γ-BeLi2SiO4 by r²SCAN => atomic volume 9.0 Å3/atom [experiment: BeLi2SiO4 (Pc): volume = 8.88 Å³/atom (diffraction)]
Li3PSe4 in Pmn21 by r2SCAN+rVV10 => atomic volume 22.7 Å3/atom
Ga3Zn5Ba2 in Amm2 by r²SCAN => atomic volume 21.9 Å3/atom
ZnInTeI in R3m by r2SCAN+rVV10 => atomic volume 33.4 Å3/atom
MgY3O in Pm-3m by r²SCAN => atomic volume 22.6 Å3/atom
Co7TaTiHf5CaSb7As in R3m by PBEsol => atomic volume 18.4 Å3/atom
IrAc4CSeI in P3m1 by r²SCAN => atomic volume 31.7 Å3/atom
Rh5Al3Mn2Be2Se16 in P2 by r²SCAN => atomic volume 20.0 Å3/atom
Mo2SiSe2S4 in P21/m by r2SCAN+rVV10 => atomic volume 19.0 Å3/atom
IrCrMgS4 in Imma by r²SCAN => atomic volume 18.7 Å3/atom
BeSiAs2 in P-42c by r²SCAN => atomic volume 18.9 Å3/atom
NaSbTeO6 in Pnn2 by r2SCAN+rVV10 => atomic volume 12.5 Å3/atom
Sn3TiHf2Ca2O14 in Cc by r²SCAN => atomic volume 12.3 Å3/atom
TiScN2 in I41/amd by PBEsol => atomic volume 10.1 Å3/atom
ZnGa2SnN4 in I-42m by r²SCAN => atomic volume 12.4 Å3/atom
YAsO3 in Pna21 by r2SCAN+rVV10 => atomic volume 13.6 Å3/atom